Computed values

In the lab, MgSiAs2 (I-42d) shows an optical gap of 1.83 eV (at an unstated temperature). HSE gives chalcopyrite MgSiAs₂ a computed widest gap in the density of states around EF of 1.815 eV and a computed ε(lowest unoccupied) − ε(highest occupied) of 1.815 eV.
LDA gives a neutral Ag vacancy (5-fold site) in Ag3As2O8 (space group P-1) (26-atom cell, from the pure elements) (remark: doubtful: it includes the strain energy of another functional's geometry) a formation energy E_f of 1.89 eV.
TM predicts that a Gd dopant on a Zr site in monoclinic ZrO₂ (space group P2₁/c) (1 in 8) has a net μ_spin per cell of 6 μ_B and a largest local spin magnetic moment μ_spin of 6.694 μ_B.
N12 gives a neutral vacant Ir site (site 2 of 3) in La₂Ir₄CuGa₃ intermetallic (space group P-4m2) (30-atom cell, from the pure elements) (remark: doubtful: it includes the strain energy of another functional's geometry) a formation energy E_f of 1.68 eV.
r²SCAN+SOC gives a Sb dopant on a Sn site (4-fold site) in MgIr₂Sn₂ intermetallic (space group P2/c) (1 in 12) a ΔE_sub of 0.16 eV.
LDA gives a neutral vacant Ga site (site 1 of 4) in Y₂AgGa₉ intermetallic (space group P4/mmm) (24-atom cell, from the pure elements) (remark: doubtful: it includes the strain energy of another functional's geometry) a formation energy E_f of 0.55 eV.
GGA-PBEsol predicts that CoGa₂ intermetallic (space group Cmcm) has a formation energy per atom of -0.27 eV/atom.
In the lab, Al (Fm-3m) shows a mean surface energy of 0.98 J/m². GGA-PBEsol gives the (0001) surface of Al (space group R-3m) (14.0 Å film) a surface energy σ of 0.85 J/m².
HISS predicts that the (010) surface of Ba₂Cu₃O₅ (barium copper oxide) (space group Immm) (5.9 Å film) (remark: doubtful: it includes the strain energy of another functional's geometry) has a surface energy σ of 0.76 J/m².
r²SCAN+rVV10+SOC predicts that the (10-10) surface of YAuSi (yttrium gold silicide) (space group P-62m) (12.0 Å film) has a density of states N(E) averaged over approximately EF ± 0.2 eV of 0.290 states/eV per atom.
PBEsol+SOC gives double perovskite Sr₂GdRuO₆ (remark: not the ground state; doubtful) a largest local spin magnetic moment μ_spin of 6.737 μ_B and a maximum absolute m_orb over all atomic sites of 0.035 μ_B.
GGA-PBEsol predicts that Y₄Zn₃Ga intermetallic (space group R-3m) has an atomic volume of 21.9 A^3/atom.
r²SCAN predicts that Yb2CdS4 (space group I41/amd) (remark: doubtful) has a density of states N(E) averaged over approximately EF ± 0.4 eV of 3.037 states/eV per atom.
r²SCAN+SOC predicts that the (10-10) surface of Mg6RhBi2 (space group P-62m) (21.1 Å film) has a computed band gap Eg of 0.00 eV.
GGA-PBEsol predicts that a Hf dopant on a Sb site in enargite-type Cu₃SbS₄ (1 in 4) has a density of states N(E) averaged over approximately EF ± 0.4 eV of 0.354 states/eV per atom.
OFR2 predicts that HfSnO₄ (hafnium tin oxide) (space group Pnc2) (remark: doubtful: it includes the strain energy of another functional's geometry) has a mixing enthalpy with respect to Pbcn SnO₂ and Pbcn HfO₂ of 14.23 meV/atom.